DFT results

compound; space group; case; functional; remark; result; measured
tetragonal Rh₃Ti₂Y; P4/mmm; -; PET-OMat-S (machine-learned potential); -; atomic volume 16.7 Å³/atom; -
monoclinic Ga₄N₃P; Cm; -; DFT-r2SCAN; -; "mean N–neighbor distance (4 nearest neighbors) 2.012 Å; mean P–neighbor distance (4 nearest neighbors) 2.219 Å"; -
cubic AlCuIrNb; F-43m; -; MN15-L; -; calculated VBM–CBM gap 0.00 eV; -
monoclinic Au₃Pt; C2/m; -; EAM (force field); -; atomic volume 16.4 Å³/atom; -
orthorhombic GaNbRu₃Ti; Amm2; -; r2SCAN+D3(BJ)-ATM; -; atomic volume 14.5 Å³/atom; -
rhombohedral CuLaO₃; -; -1.2% uniaxial strain along [11-20]; DFT-r2SCAN; -; atomic volume 11.4 Å³/atom; unstrained CuLaO3 (R-3c): volume 11.54 Å³/atom (diffraction)
Gd3Cu2AgO6; C2/m; -; PBEsol+SOC; -; total magnetic moment per atom 1.74 μ_B/atom; -
Cs3H2F; Immm; +1.5% biaxial strain in the (001) plane; r2SCAN+D3(BJ); -; atomic volume 30.1 Å³/atom; -
NaZnBN2; I-4m2; -; DFT-PBEsol; -; low-frequency dielectric constant 10.9; -
Rb4ZnSb2; R-3m; on the lattice of K4ZnSb2; DFT-r2SCAN; -; "mean NN distance 3.105 Å; mean first-shell distance at the Rb site 3.962 Å"; -
ZnTiN2; I-42d; +2.25% shear strain between [001] and [100]; DD-PBE0; -; calculated VBM–CBM gap 2.62 eV; -
Ru2ZnP; P4/mmm; -; SCAN; -; atomic volume 12.7 Å³/atom; -
trigonal GeSSb₄Te₆; P-3m1; -; rVV10; -; minimum optical phonon frequency ω_min at the Γ point (imaginary modes negative) 14.70 cm-1; -
tetragonal Al₂FeIr₂PdTi₂; P-4m2; +1% biaxial strain in the (001) plane; HSE12s; -; total magnetic moment per atom 0.27 μ_B/atom; -
monoclinic ordered Mg₀.₅Zn₀.₅S₀.₂₅Te₀.₅Se₀.₂₅; Pm; -; DFT-r2SCAN; -; calculated VBM–CBM gap 1.68 eV; -
trigonal Al₄As₃In₂P₃; P3m1; on the lattice of Ga2Al4P3As3; DFT-r2SCAN; -; calculated E_g^dir 2.196 eV; -
rhombohedral GaO₆Y₃; R3; -; DFT-r2SCAN; -; electron effective mass 0.47 m₀; -
Rb2KNaAu4Se2S2; Imm2; -; PBEsol+D3; -; formation enthalpy -0.60 eV atom⁻¹; -
monoclinic ordered Ga₀.₂₅Al₀.₇₅As₀.₇₅Sb₀.₂₅; Cm; -1% biaxial strain in the (100) plane; r2SCAN+rVV10; -; calculated E_g^dir 1.248 eV; -
tetragonal Ba₂S₂Te₂Ti; I4/mmm; -; DFT-HSE06; -; near-Fermi-level density of states (DOS, window half-width ≈ 0.2 eV) 0.032 states/eV per atom; -
monoclinic Al₂As₂Ga₂SeSn; C2; -; DFT-PBEsol; -; atomic volume 24.7 Å³/atom; -
cubic Ta₂TiW; Fm-3m; on the lattice of Ta2WRu; LDA+SOC; doubtful; average v_F 4.942 10⁵ m/s; -
trigonal Al₈BaSc₃; P3m1; -; PET-OMat-S (machine-learned potential); without LO-TO splitting; highest phonon wavenumber at q = 0 (without LO–TO splitting) 406 cm-1; -
cubic krypton; Pm-3n; at 3 GPa; DFT (LDA); -; minimum optical phonon frequency ω_min at the Γ point (imaginary modes negative) 31.08 cm-1; -
ScGe; Cmcm; -; DFT (LDA); without LO-TO splitting; highest phonon wavenumber at q = 0 (without LO–TO splitting) 273 cm-1; -
rhombohedral HfNb₃Se₆; R-3; -; LAK; -; atomic volume 25.6 Å³/atom; -
rhombohedral Nb₃Ta₂V; R-3m; -; DFT-r2SCAN; -; "lattice parameter a 5.353 Å; lattice constant c 12.77 Å; theoretical density 10.87 g/cm3; mean NN distance 2.777 Å"; -
NbRuO4; Cmmm; -; AM05; -; near-Fermi-level density of states (DOS, window half-width ≈ 0.2 eV) 0.708 states/eV per atom; -
tetragonal Cu₂LaLuO₂Se₂; P4mm; -; DFT-HSE06; without LO-TO splitting; highest phonon wavenumber at q = 0 (without LO–TO splitting) 491 cm-1; -
cubic ordered Mg₀.₇₅Zn₀.₂₅O; Pm-3m; at 20 GPa; DFT-PBEsol; -; "minimum optical phonon frequency ω_min at the Γ point (imaginary modes negative) 196.7 cm-1; average κ_L at 300 K 51.46 W/mK; lattice thermal conductivity (κ_xx + κ_yy + κ_zz)/3 at 300 K with one isotope per element 55.81 W/mK"; -
monoclinic Ag₂Br₂Cl₄Hf; C2/m; -; HSE06+BSE; -; "exciton binding energy (lowest direct state) 1.123 eV; first bright exciton energy E_X 2.722 eV; n_BSE(589 nm) 2.112"; -
CoNiAgIr; Pmm2; -1% uniaxial strain along [010]; DFT-r2SCAN; -; "lattice parameter a 2.719 Å; unit-cell parameter b 4.173 Å; lattice constant c 4.809 Å; theoretical density 12.71 g/cm3; mean NN distance 2.544 Å; shortest Ni nearest-neighbour distance 2.478 Å"; -